First-principles data

Ge-I
functional: GGA-PBE
Poisson's ratio ν_H in the Hill approximation: 0.204
calculated Vickers hardness (empirical relation): 6.578 GPa
speed of sound (longitudinal, polycrystalline): 4.846 km/s
transverse wave speed c_T in a polycrystalline solid: 2.954 km/s
Debye temperature from elastic wave velocities: 336.0 K
experiment: Poisson's ratio 0.278 (cubic), Knoop hardness 780 kgf/mm², or 7.65 GPa (diamond, 300 K), longitudinal speed of sound 5.32 km/s, transverse speed of sound 3.18 km/s (298 K, quasi-isotropic), Debye temperature 360 K (3-layer polytype, calorimetric, fitted where Cm = half of 3R)

L12 Au₃Ni
functional: GGA-PBEsol
Poisson's ratio ν_H in the Hill approximation: 0.424
speed of sound (longitudinal, polycrystalline): 3.567 km/s
transverse wave speed c_T in a polycrystalline solid: 1.298 km/s
Debye temperature from elastic wave velocities: 176.4 K

La3AlP (space group Pm-3m)
functional: GGA-PBE
Poisson's ratio ν_H in the Hill approximation: 0.254
speed of sound (longitudinal, polycrystalline): 4.363 km/s
transverse wave speed c_T in a polycrystalline solid: 2.504 km/s
Debye temperature from elastic wave velocities: 253.5 K

Heusler TaRu₂Al
functional: GGA-PBEsol
Poisson's ratio ν_H in the Hill approximation: 0.271
speed of sound (longitudinal, polycrystalline): 6.170 km/s
transverse wave speed c_T in a polycrystalline solid: 3.459 km/s
Debye temperature from elastic wave velocities: 471.6 K

zinc-blende AlP
functional: GGA-PBE
Poisson's ratio ν_H in the Hill approximation: 0.262
calculated Vickers hardness (empirical relation): 7.068 GPa
speed of sound (longitudinal, polycrystalline): 7.944 km/s
transverse wave speed c_T in a polycrystalline solid: 4.512 km/s
Debye temperature from elastic wave velocities: 541.9 K
experiment: Vickers hardness 9.4 GPa (zincblende), Debye temperature 687 K (300 K)

orthorhombic AgMo₃ (space group Cmmm)
functional: GGA-PBE
Poisson's ratio ν_H in the Hill approximation: 0.398
speed of sound (longitudinal, polycrystalline): 5.003 km/s
transverse wave speed c_T in a polycrystalline solid: 2.059 km/s
Debye temperature from elastic wave velocities: 273.9 K

κ-Fe₃AlC (space group Pm3̄m)
functional: GGA-PBEsol
remark: doubtful
Poisson's ratio ν_H in the Hill approximation: 0.235
speed of sound (longitudinal, polycrystalline): 6.877 km/s

cubic SrZrO₃
functional: WC
Poisson's ratio ν_H in the Hill approximation: 0.260
speed of sound (longitudinal, polycrystalline): 7.369 km/s
transverse wave speed c_T in a polycrystalline solid: 4.199 km/s
Debye temperature from elastic wave velocities: 574.5 K
experiment: SrZrO3 (Pnma): Poisson's ratio 0.25

zinc-blende ZnS
functional: r²SCAN
Poisson's ratio ν_H in the Hill approximation: 0.301
speed of sound (longitudinal, polycrystalline): 5.561 km/s
transverse wave speed c_T in a polycrystalline solid: 2.967 km/s
Debye temperature from elastic wave velocities: 367.0 K
experiment: Poisson's ratio 0.31 (sphalerite, isotropic polycrystal average), longitudinal speed of sound 5.36 km/s (sphalerite), transverse speed of sound 2.56 km/s (sphalerite), Debye temperature 315 K (cubic, 300 K)

cubic NbN (space group Fm3̄m)
functional: GGA-PBEsol
Poisson's ratio ν_H in the Hill approximation: 0.306
speed of sound (longitudinal, polycrystalline): 7.950 km/s
transverse wave speed c_T in a polycrystalline solid: 4.200 km/s
Debye temperature from elastic wave velocities: 638.5 K
experiment: Poisson's ratio 0.26 (sound velocity), Debye temperature 363 K (calorimetric, heat capacity); NbN (hexagonal epsilon-NbN, P63/mmc): longitudinal speed of sound 8.77 km/s (ceramic, 300 K, ultrasonic interferometry), transverse speed of sound 4.91 km/s (ceramic, 300 K, ultrasonic interferometry)

Pd (space group Fd-3m)
functional: GGA-PBE
Poisson's ratio ν_H in the Hill approximation: 0.346
speed of sound (longitudinal, polycrystalline): 4.468 km/s
transverse wave speed c_T in a polycrystalline solid: 2.167 km/s
Debye temperature from elastic wave velocities: 286.3 K
experiment: Pd (Fm-3m): Poisson's ratio 0.393 (polycrystal, static optical interferometry), transverse speed of sound 1.958 km/s (298 K, quasi-isotropic), Debye temperature 274 K (bulk value); Pd (fcc, Fm-3m): longitudinal speed of sound 4540 m/s, or 4.54 km/s (293 K)

Li2LaGa (space group Fm-3m)
functional: GGA-PBE
Poisson's ratio ν_H in the Hill approximation: 0.261
speed of sound (longitudinal, polycrystalline): 3.997 km/s
transverse wave speed c_T in a polycrystalline solid: 2.274 km/s
Debye temperature from elastic wave velocities: 275.1 K

cubic InAlO₃ (space group Pm3̄m)
functional: r²SCAN
Poisson's ratio ν_H in the Hill approximation: 0.288
speed of sound (longitudinal, polycrystalline): 7.358 km/s
transverse wave speed c_T in a polycrystalline solid: 4.013 km/s
Debye temperature from elastic wave velocities: 621.4 K

cubic MgBa₂TeO₆ (space group Fm3̄m)
functional: r²SCAN
Poisson's ratio ν_H in the Hill approximation: 0.238
speed of sound (longitudinal, polycrystalline): 6.009 km/s
transverse wave speed c_T in a polycrystalline solid: 3.523 km/s
Debye temperature from elastic wave velocities: 488.7 K

cubic Hf₃Ge (space group Pm3̄n)
functional: r²SCAN
Poisson's ratio ν_H in the Hill approximation: 0.314
speed of sound (longitudinal, polycrystalline): 3.844 km/s
transverse wave speed c_T in a polycrystalline solid: 2.002 km/s
Debye temperature from elastic wave velocities: 246.3 K

cubic AlSb
functional: DFT-LDA
Poisson's ratio ν_H in the Hill approximation: 0.276
calculated Vickers hardness (empirical relation): 4.478 GPa
speed of sound (longitudinal, polycrystalline): 4.724 km/s
transverse wave speed c_T in a polycrystalline solid: 2.630 km/s
Debye temperature from elastic wave velocities: 284.4 K
experiment: Poisson's ratio 0.33 (zincblende), Knoop hardness 4 GPa, longitudinal speed of sound 4.91 km/s, transverse speed of sound 2.84 km/s, Debye temperature 292 K

YAl2 (space group Fd-3m)
functional: r²SCAN
Poisson's ratio ν_H in the Hill approximation: 0.191
speed of sound (longitudinal, polycrystalline): 6.661 km/s
transverse wave speed c_T in a polycrystalline solid: 4.115 km/s
Debye temperature from elastic wave velocities: 496.3 K
experiment: Debye temperature 289 K (MgCu2 type, from Bloch-Grüneisen fit to resistivity, Bloch-Grüneisen resistivity fit)

β-GeTe
functional: r²SCAN
Poisson's ratio ν_H in the Hill approximation: 0.165
speed of sound (longitudinal, polycrystalline): 4.275 km/s
transverse wave speed c_T in a polycrystalline solid: 2.709 km/s
Debye temperature from elastic wave velocities: 297.2 K
experiment: GeTe (R3m): Poisson's ratio 0.27 (resonant ultrasound spectroscopy at room temperature), longitudinal speed of sound 3.3 km/s (polycrystal, resonant ultrasound spectroscopy), transverse speed of sound 1.74 km/s (polycrystal, 300 K, resonant ultrasound), Debye temperature 166 K (calorimetric, from liquid-helium-range heat capacity)

C15 ThIr₂
functional: GGA-PBEsol
Poisson's ratio ν_H in the Hill approximation: 0.330
speed of sound (longitudinal, polycrystalline): 4.286 km/s
transverse wave speed c_T in a polycrystalline solid: 2.159 km/s
Debye temperature from elastic wave velocities: 272.9 K
experiment: Debye temperature 230 K (calorimetric, T³ term of the low-temperature heat capacity)

periclase (MgO)
functional: GGA-PBEsol
Poisson's ratio ν_H in the Hill approximation: 0.186
speed of sound (longitudinal, polycrystalline): 9.536 km/s
transverse wave speed c_T in a polycrystalline solid: 5.921 km/s
Debye temperature from elastic wave velocities: 922.1 K
experiment: Poisson's ratio 0.185 (isotropic average of measured elastic constants), longitudinal speed of sound 9.692 km/s (periclase, 298 K, isotropic average from single crystal, ultrasonic interferometry), transverse speed of sound 6.04 km/s (rock salt, polycrystal), Debye temperature 945 K (300 K, from elastic constants)

cubic perovskite SrTiO₃
functional: r²SCAN
Poisson's ratio ν_H in the Hill approximation: 0.234
speed of sound (longitudinal, polycrystalline): 8.304 km/s
transverse wave speed c_T in a polycrystalline solid: 4.896 km/s
Debye temperature from elastic wave velocities: 705.8 K
experiment: Poisson's ratio 0.237, longitudinal speed of sound 8.03 km/s (perovskite, isotropic aggregate), transverse speed of sound 4.77 km/s (perovskite, isotropic aggregate value), Debye temperature 689.6 K (perovskite, cubic, 298 K, from elastic constants, Hill average of single-crystal constants, ultrasonic pulse)

B1 BaO
functional: GGA-PBE
Poisson's ratio ν_H in the Hill approximation: 0.282
speed of sound (longitudinal, polycrystalline): 4.453 km/s
transverse wave speed c_T in a polycrystalline solid: 2.452 km/s
Debye temperature from elastic wave velocities: 292.0 K
experiment: Poisson's ratio 0.282 (rock salt, 280 K, adiabatic, Hill average of single-crystal constants, ultrasonic pulse), longitudinal speed of sound 4.489 km/s (rock salt, 280 K, adiabatic, Hill average of single-crystal constants, ultrasonic pulse), transverse speed of sound 2.473 km/s (rock salt, 280 K, adiabatic, Hill average of single-crystal constants, ultrasonic pulse), Debye temperature 297 K (rock salt, 296 K, from elastic constants, Hill average of single-crystal constants)

cubic IrO₂ (space group Pa3̄)
functional: revPBE
Poisson's ratio ν_H in the Hill approximation: 0.290
speed of sound (longitudinal, polycrystalline): 6.233 km/s
transverse wave speed c_T in a polycrystalline solid: 3.388 km/s
Debye temperature from elastic wave velocities: 521.5 K

C15 HfNi₂ (space group Fd3̄m)
functional: r²SCAN
Poisson's ratio ν_H in the Hill approximation: 0.291
speed of sound (longitudinal, polycrystalline): 5.132 km/s
transverse wave speed c_T in a polycrystalline solid: 2.785 km/s
Debye temperature from elastic wave velocities: 388.8 K